{"compound": "GaAl4PAs4", "space_group": "Imm2", "method": "DFT (PBEsol)", "mean atomic volume [Å3/atom]": 22.3}
{"compound": "LaHfRh2", "space_group": "P4/mmm", "method": "r2SCAN+SOC", "mean atomic volume [Å3/atom]": 19.8}
{"compound": "Sr2Pd", "space_group": "Pnma", "method": "r2SCAN meta-GGA", "mean atomic volume [Å3/atom]": 32.7}
{"compound": "Be2Si2As3P", "space_group": "Pm", "method": "rSCAN", "mean atomic volume [Å3/atom]": 18.4}
{"compound": "NbSe2I2", "space_group": "C2/m", "method": "HSE06+D3", "mean atomic volume [Å3/atom]": 30.5}
{"compound": "Pb4Zn3SnSe4Te4", "space_group": "C2/m", "method": "r2SCAN meta-GGA", "mean atomic volume [Å3/atom]": 27.9}
{"compound": "V6BC3", "space_group": "C2/m", "method": "MACE-MPA-0 (machine-learned potential)", "mean atomic volume [Å3/atom]": 10.0}
{"compound": "HfAuN", "space_group": "Pmmn", "method": "r2SCAN meta-GGA", "mean atomic volume [Å3/atom]": 16.0}
{"compound": "SrTiO3", "space_group": "P21/m", "method": "SevenNet-l3i5 (machine-learned potential)", "mean atomic volume [Å3/atom]": 16.7, "lab value": "SrTiO3 (Pm-3m): volume = 11.91 Å³/atom (diffraction)"}
{"compound": "ordered CdS0.5Te0.5", "space_group": "Pmn21", "method": "Stillinger-Weber (force field)", "mean atomic volume [Å3/atom]": 29.1}
{"compound": "MnFe5Sn2", "space_group": "Amm2", "method": "PET-OMat-S (machine-learned potential)", "mean atomic volume [Å3/atom]": 14.0}
{"compound": "PdAu2In4", "space_group": "P-1", "method": "PET-OMAD-S (machine-learned potential)", "mean atomic volume [Å3/atom]": 21.2}
{"compound": "BaAl2Po4", "space_group": "I422", "method": "BEEF-vdW", "mean atomic volume [Å3/atom]": 40.1}
{"compound": "La2Cu4GeSb3", "space_group": "P-4m2", "method": "HSE06 hybrid DFT", "mean atomic volume [Å3/atom]": 21.1}
{"compound": "SrSe", "space_group": "P63/mmc", "method": "DFT (PBEsol)", "mean atomic volume [Å3/atom]": 29.9, "lab value": "SrSe (Fm-3m): volume = 30.23 Å³/atom (diffraction)"}
{"compound": "Hf2SiAsTe2", "space_group": "P-4m2", "method": "DFT-LDA", "mean atomic volume [Å3/atom]": 21.6}